DFT results

Calculations on ordered CuTlS0.5Se1.5 (C2) with PET-OMat-S (machine-learned potential) (remark: without LO-TO splitting) yield a highest optical phonon frequency at Γ of 272 cm-1.

With LDA, we obtain for FeAl intermetallic (Pm-3m) (-0.8% (001) biaxial strain) a volume of 11 Å^3/atom. When unstrained FeAl (Pm-3m) is measured, the volume is 12.32 Å³/atom (diffraction).

With PBE+D3(BJ), we obtain for W2Mo2SeTe7 (Pm) a unit-cell edge length a of 6.274 Å, a unit-cell edge length b of 3.447 Å, a c of 13.44 Å, a crystallographic density D_x of 8.798 g/cm³, a mean NN distance of 2.690 Å and an angle between the a and c axes of the conventional cell of 95.68 °.

With GGA-PBEsol, we obtain for zircon-type BNbO4 (+1.5% shear deformation between [110] and [001]) an electron effective mass m* of 5.49 mₑ.

Calculations on ordered Ta0.5Nb0.5WSe4 (P-6m2) ([11-20] axis strained uniaxially by -0.5%) with GGA-PBE yield a D(E) averaged from about 0.4 eV below to about 0.4 eV above E_F of 0.367 states/eV per atom.

Calculations on strontium lead zirconium oxide (SrPbZr2O6) (I-42m) (-1.5% (001) biaxial strain) with GGA-PBEsol yield an E(ε) − E(0) of 5.497 meV atom⁻¹ and a half-trace of the in-plane stress tensor (compression negative) of -4.310 GPa.

With GFN1-xTB (tight binding), we obtain for osbornite (TiN) (+1% (001) biaxial strain) (remark: without LO-TO splitting) a highest optical phonon frequency at Γ of 307 cm-1.

Calculations on TiCSi2O8 (P3) with GGA-PBEsol yield a calculated bandgap energy of 3.7 eV.

Calculations on SrCrSi2O7 (Cmcm) with r²SCAN yield a highest spin magnetic moment among all atomic sites of 2.060 Bohr magnetons.

With GGA-PBE, we obtain for NiAg intermetallic (P-6m2) a crystallographic density D_x of 9.613 g/cm³, a mean NN distance of 2.727 Å, a unit-cell edge length a of 2.733 Å, a c of 4.448 Å and an average distance from the Ni site to its 12 nearest neighbors of 2.730 Å.

Calculations on CaSrSn2O6 (Amm2) with MACE-MPA-0 (machine-learned potential) yield a formation energy from the elements of -2.3 eV/atom.

With r²SCAN, we obtain for ordered GaP0.8As0.2 (I-4) a volume of 21 Å^3/atom.

With PET-OMat-S (machine-learned potential), we obtain for Pb2SbNbTe6 (P-3m1) a lowest optical phonon frequency at Γ (imaginary shown as negative) of -106.0 cm-1.

With PBE+U, we obtain for gadolinium nickel copper germanide (GdNiCu8Ge2) (I41/amd) a volume of 14 Å^3/atom.

With GGA-PBEsol, we obtain for zirconium oxide (ZrO2) (P42/nmc) a static relative permittivity of 50. In experiments on it, the static permittivity is 26 (tetragonal, ceramic, 298 K, at 100 kHz).

With HSE06, we obtain for HfTiO4 (I-4m2) (at 2.5 GPa) a calculated E_g (direct) of 4.114 eV.

With GGA-PBE, we obtain for RhPt2Pd2Au3 intermetallic (P2/m) (-1% (001) biaxial strain) a unit-cell edge length a of 4.889 Å, a unit-cell edge length b of 2.800 Å, a c of 9.494 Å, a crystallographic density D_x of 16.83 g/cm³, a mean NN distance of 2.782 Å and a smallest first-neighbour distance of gold of 2.800 Å.

Calculations on InAlSb2 (R3m) with GGA-PBEsol yield a volume of 32 Å^3/atom.

With HSE06@PBE, we obtain for Ge2SiN4 (I-42d) a calculated E_g (direct) of 3.916 eV.

Calculations on a sheet of Sn3S4Se2 (+0.75% uniaxial strain in its plane, at right angles to a shortest lattice vector) with GGA-PBEsol yield a unit-cell edge length a of 3.692 Å, a unit-cell edge length b of 19.30 Å, a mean NN distance of 2.598 Å, a geometric thickness (center to center of the outermost atoms) of 3.259 Å, a smallest first-neighbour distance of tin of 2.567 Å and a longest Sn–neighbour distance in the first coordination sphere of 2.702 Å.

With PBE+D3(BJ), we obtain for LiCH3O3 (Pna21) a formation energy from the elements of -1.3 eV/atom.

Calculations on tetragonal BaTiO3 (P4mm) with r²SCAN yield a volume of 13 Å^3/atom. When it is measured, the volume is 12.86 Å³/atom (diffraction).

Calculations on gallium aluminum arsenide (Ga4Al3As7) (Cm) (-1.2% (100) biaxial strain) with LDA yield a unit-cell edge length a of 13.30 Å, a unit-cell edge length b of 3.942 Å, a c of 11.80 Å, a crystallographic density D_x of 4.771 g/cm³, a mean NN distance of 2.421 Å and a smallest first-neighbour distance of arsenic of 2.417 Å.

With MACE-MPA-0 (machine-learned potential), we obtain for GaAlN2 (Cm) a volume of 11 Å^3/atom.